Calculations on α-AlH4Na with DFT (r2SCAN) yield a strongest Raman line between 1500 and 3000 cm⁻¹ of 1810 cm⁻¹, a scattering efficiency of the strongest Raman line between 1500 and 3000 cm⁻¹ of 688.6 10⁻⁹ per cm and steradian, a scattering efficiency of all the Raman lines between 1500 and 3000 cm⁻¹, longitudinal ones aside of 875.7 10⁻⁹ per cm and steradian and a share of the strongest Raman line between 1500 and 3000 cm⁻¹ in the spectrum's area of 54 %.
With linear response in r2SCAN, we obtain for orthorhombic Al2B4Mg [Immm] an electron-phonon coupling λ in r2SCAN of 0.26.
With hybrid DFT (HSE06), we obtain for tetragonal GaLiO4Si [I-4] a volume of 11.9 Å³ per atom. Experiment gives GaLiO4Si (R3) a volume of 11.64 Å³/atom (diffraction).
Calculations on tetragonal Al6CoCuTe2 [P4mm] with r2SCAN+rVV10 yield a volume of 19.9 Å³ per atom.
Calculations on hexagonal HfNSc2 [P63/mmc] with DFT (r2SCAN) yield a phonon-limited resistivity at 300 K along the best direction in r2SCAN of 124.04 μΩ cm, a ratio of the highest to the lowest resistivity by direction in r2SCAN of 1.21, a phonon-limited resistivity at 77 K by Ziman's formula in r2SCAN of 20.25 μΩ cm, a rise of the phonon-limited resistivity with temperature at 300 K in r2SCAN of 0.38 % per K, a Drude lifetime of the electrons at 300 K in r2SCAN of 8.4 fs and a plasma energy in r2SCAN of 2.10 eV.
With DFT (r2SCAN), we obtain for CaW2O6 [R32] a volume of 12.6 Å³ per atom.
With r2SCAN+rVV10, we obtain for tetragonal Br5Cs3Hg [I4/mcm] a volume of 39.0 Å³ per atom. In experiments on Br5Cs3Hg (Pnma), the volume is 40.47 Å³/atom (diffraction).
With r2SCAN+rVV10, we obtain for 1T-TiTe2 [P-3m1] an exfoliation energy of 22.2 meV/Å².
With DFT (r2SCAN), we obtain for ScAg2Al [Fm-3m] a computed band gap of 0.00 eV.
Calculations on rhombohedral CNTi2 [R-3m] with linear response in r2SCAN yield an electron-phonon coupling λ in r2SCAN of 0.46.
Calculations on tetragonal AsO5Ta [P4/n] with DFT (r2SCAN) yield a static dielectric constant of 14.5.
With DFT (PBE), we obtain for rhombohedral LaO3Y [R3c] a density of 5.73 g/cm³, an energy above competing phases of 40 meV/atom and a cohesive energy of 7.02 eV/atom.
Calculations on Ac2BeSnO6 [R-3] with DFT (r2SCAN) yield a mean electron effective mass of 0.45 electron masses.
With DFT (r2SCAN), we obtain for tetragonal Ga2N4SiZn [I-42m] a density of 5.56 g/cm³ and a cohesive energy of 4.67 eV/atom.
Calculations on PbI2 [Fm-3m] with r2SCAN+rVV10 yield a formation energy of -0.62 eV per atom. In the lab, PbI2 (P-3m1) shows a formation enthalpy of -175.48 kJ/mol (298 K).
Calculations on trigonal Bi2PoTe2 [P-3m1] with hybrid DFT (HSE06) yield a computed band gap of 0.74 eV.
Calculations on alpha-cristobalite GeO2 [P41212] (temperature: 300) with Boltzmann equation in PET-MAD (on a structure that the potential relaxed and DFT didn't) yield a mean lattice thermal conductivity at 300 K by the Boltzmann equation in a learned potential of 7.20 W/(m K), a lattice thermal conductivity in its best direction at 300 K by the Boltzmann equation in a learned potential of 9.20 W/(m K), a lattice thermal conductivity in its worst direction at 300 K by the Boltzmann equation in a learned potential of 6.20 W/(m K), a ratio of the best direction's lattice thermal conductivity to the worst's at 300 K by the Boltzmann equation in a learned potential of 1.49, a mean lattice thermal conductivity with one isotope of each element at 300 K by the Boltzmann equation in a learned potential of 7.30 W/(m K) and a mean width of the phonons, as a share of their frequency, at 300 K by the Boltzmann equation in a learned potential of 2.0 %. When GeO2 (P42/mnm) is measured, the thermal conductivity is 52.9 W/(m K) (film, 1100 nm, along c, 300 K, time-domain thermoreflectance).
With PBEsol with Hubbard-I f levels, we obtain for Eu2SnCl6 [P-62m] a computed gap in the Hubbard-I limit, where it is zero or a 4f level sets it of 3.1 eV.
With phonons alone in PBEsol, at 300 K, we obtain for tetragonal AsCd2K2Sn [P4mm] a mean free path of electrons at 300 K of 14.9 nm.
Calculations on RbYTe2 [P63/mmc] with derived from a calculation of effective masses (r2SCAN on HSE06's structure, without spin-orbit coupling) yield a complexity factor of the electrons of 4.1.
With r2SCAN+rVV10, for the best-conducting or the mean polarisation, we obtain for rhombohedral N3ReTh [R-3c] an energy of the lowest plasmon for the best-conducting or the mean polarisation of 14.44 eV.
With DFT (r2SCAN), we obtain for rhombohedral BrHLi3N [R3m] a density of 2.62 g/cm³, an energy above competing phases of 31 meV/atom and a cohesive energy of 3.14 eV/atom.
With r2SCAN+rVV10, we obtain for vacancy-ordered double perovskite Cl6K2Pd a density of 2.96 g/cm³, an energy above competing phases of -128 meV/atom and a cohesive energy of 3.04 eV/atom.
Calculations on cubic AlCaO6Tc [F-43m] with DFT (r2SCAN) yield a density of 4.20 g/cm³, an energy above competing phases of 192 meV/atom and a cohesive energy of 5.51 eV/atom.